First-principles data

## LiLu2NbO6 [R3]
HSE results
E_f: -3.14 eV atom⁻¹

## ScTa4C3F [P-3m1]
r2SCAN+rVV10 results
density ρ: 11.85 g cm⁻³
signed distance to the hull of all other phases (positive above): -15 meV per atom
cohesive energy per atom: 8.15 eV atom⁻¹
density of states at the Fermi energy: 0.19 per eV per atom

## tetragonal CoF3 [P4/mbm]
r2SCAN linear response, Monte Carlo results
Néel temperature from linear-response theory: 559 K
lab value: CoF3 (perovskite): Néel temperature = 460 K

## monoclinic Ni3HfB2O8 [P21/c]
r2SCAN+U results
E_f: -2.24 eV atom⁻¹

## monoclinic K3Cu8Se6 [C2/m]
GGA-PBE results
calculated energy band gap: 0.00 eV

## monoclinic RbHP2O6 [Cc]
r²SCAN results
density ρ: 4.38 g cm⁻³
signed distance to the hull of all other phases (positive above): 342 meV per atom
cohesive energy per atom: 4.49 eV atom⁻¹

## hexagonal SrN [P-62m]
r²SCAN results
net magnetic moment μ: 0.00 μ_B/atom

## orthorhombic FeCl2 [Pnnm]
r2SCAN+U+rVV10 results
density ρ: 3.40 g cm⁻³
signed distance to the hull of all other phases (positive above): 13 meV per atom
lab value: FeCl2 (lawrencite, R-3m): density = 3.212 g/cm³ (298 K, X-ray diffraction)

## Sr3CaO4 [Pm-3m]
r²SCAN results
modulus of rigidity (G): 64 GPa
modulus of elasticity in tension: 157 GPa

## Cs2PbCuCl6 [I4/mmm]
r2SCAN+rVV10 results
net magnetic moment μ: 0.00 μ_B/atom

## Eu3Au2Zn2As4 [P-3m1]
r²SCAN results
density ρ: 8.41 g cm⁻³
signed distance to the hull of all other phases (positive above): 17 meV per atom
cohesive energy per atom: 3.46 eV atom⁻¹
density of states at the Fermi energy: 0.13 per eV per atom

## cubic Cs2PbHgF6 [Fm-3m]
HSE results
net magnetic moment μ: 0.00 μ_B/atom

## defect chalcopyrite HgGa2Te4
r2SCAN+rVV10 results
density ρ: 6.34 g cm⁻³
signed distance to the hull of all other phases (positive above): -20 meV per atom
cohesive energy per atom: 2.75 eV atom⁻¹
lab value: density = 6.42 g/cm³ (direct experimental density, not x-ray)

## triclinic Mn2CrO6 [P-1]
r2SCAN+U results
net magnetic moment μ: 0.00 μ_B/atom

## triclinic LiMn2O2(AsO4) [P-1]
r2SCAN+U results
average volume per atom: 10.9 Å^3/atom

## V2ON [R-3m], no spin
GGA-PBE results
E_f: -1.36 eV atom⁻¹

## SrH2 [P6/mmm]
HSEsol results
E_f: -0.25 eV atom⁻¹
lab value: SrH2 (Pnma): formation enthalpy = -180.3 kJ/mol (298 K, standard enthalpy quoted from the National Bureau of Standards tables)

## RhPd [P-3m1]
r²SCAN results
density ρ: 11.87 g cm⁻³
signed distance to the hull of all other phases (positive above): 67 meV per atom
cohesive energy per atom: 4.70 eV atom⁻¹

## tetragonal Ti2AgCd [P4/mmm]
optB86b-vdW results
average volume per atom: 17.4 Å^3/atom

## monoclinic Ba3(O2)F4 [C2/m]
r2SCAN+rVV10 results
net magnetic moment μ: 0.00 μ_B/atom

## LiAgMnTe2 [P-42m]
r²SCAN results
E_f: -0.53 eV atom⁻¹

## O′3-type Na3Co2SbO6
r²SCAN results
average volume per atom: 11.0 Å^3/atom

## V6Ge2Si [P-62m]
r²SCAN results
modulus of rigidity (G): 75 GPa
modulus of elasticity in tension: 186 GPa

## Re6BeB2 [Pbcn]
r²SCAN results
density ρ: 18.16 g cm⁻³
signed distance to the hull of all other phases (positive above): 22 meV per atom
cohesive energy per atom: 7.09 eV atom⁻¹
density of states at the Fermi energy: 0.44 per eV per atom

## In4Se3 [R-3m]
r²SCAN results
density ρ: 5.33 g cm⁻³
signed distance to the hull of all other phases (positive above): 287 meV per atom
cohesive energy per atom: 2.75 eV atom⁻¹
density of states at the Fermi energy: 0.33 per eV per atom

## rhombohedral Lu2(CN2)3 [R32]
r2SCAN+rVV10 results
average volume per atom: 15.0 Å^3/atom
lab value: volume = 15.16 Å³/atom (293 K, diffraction)

## hexagonal HfMn2 [P63/mmc]
r²SCAN results
density ρ: 10.08 g cm⁻³
signed distance to the hull of all other phases (positive above): -79 meV per atom
cohesive energy per atom: 4.46 eV atom⁻¹
density of states at the Fermi energy: 0.49 per eV per atom

## monoclinic RbBiP2O7 [Cm]
DD-r2SCANH with spin-orbit coupling results
calculated energy band gap: 6.47 eV

## tetragonal CsKAg2Cl4 [I-4]
r2SCAN+rVV10 results
net magnetic moment μ: 0.00 μ_B/atom

## cubic Be6As3P [Ia-3]
r²SCAN results
density ρ: 3.56 g cm⁻³
cohesive energy per atom: 3.66 eV atom⁻¹

## cubic Ba2NiIrO6 [Fm-3m]
r²SCAN results
remark: the magnetic order is undecided
largest site-resolved magnetic moment: 1.71 μ_B
μ_0M_s: 0.00 T
energy gain of the FM state over the most stable alternative spin configuration: -1 meV per magnetic atom

## monoclinic Mn2O3 [Cc]
r2SCAN+U results
calculated minimum direct band gap: 0.09 eV
lab value: Mn2O3 (ζ, perovskite, P-1): band gap = 0.45 eV (direct)